First-principles data

Compound, Symmetry, Case, Method, Remark, Calculated energy band gap [eV], experiment
PtMn, P4/mmm, +0.5% biaxial strain in the (110) plane, optB88-vdW, not the ground state, 0.00, "unstrained PtMn (P4/mmm): band gap = 0 eV (metallic, no gap)"
2H delafossite copper(I) gallium oxide, -, (0001) plane strained biaxially by +1%, HSEsol, -, 2.33, "CuGaO2 (Pna21): optical gap = 1.47 eV (at an unstated temperature, by diffuse reflectance, on a powder)"